DFT results

r2SCAN run on RbIrTe2 [P-3m1] (remark: without LO-TO splitting) finished: highest-frequency Γ mode without LO–TO splitting = 177 1/cm
PBEsol run on ScAlO3 [P21/m] (remark: without LO-TO splitting) finished: highest-frequency Γ mode without LO–TO splitting = 796 1/cm
PBEsol run on CdCuTeF [P4/nmm] (remark: without LO-TO splitting) finished: highest-frequency Γ mode without LO–TO splitting = 284 1/cm
PET-OMAD-S (machine-learned potential) run on WRh [P4/nmm] (remark: without LO-TO splitting) finished: highest-frequency Γ mode without LO–TO splitting = 238 1/cm
r2SCAN run on rock-salt AgCl [Fm-3m], +1.6% uniaxial strain along [111] (remark: without LO-TO splitting) finished: highest-frequency Γ mode without LO–TO splitting = 119 1/cm; vs experiment: unstrained AgCl (Fm-3m): highest zone-centre phonon 105 cm⁻¹ (290 K, far-infrared reflection)
BEEF-vdW run on MgCd2PbSSe3 [Pm] (remark: without LO-TO splitting) finished: highest-frequency Γ mode without LO–TO splitting = 326 1/cm
SevenNet-0 (machine-learned potential) run on Sc4PAsBi2 [P2/m], +3.6% shear strain between [010] and [001] (remark: without LO-TO splitting) finished: highest-frequency Γ mode without LO–TO splitting = 297 1/cm
r2SCAN run on CsH2N [Cm], +2% equibiaxial strain in (100) (remark: without LO-TO splitting) finished: highest-frequency Γ mode without LO–TO splitting = 3437 1/cm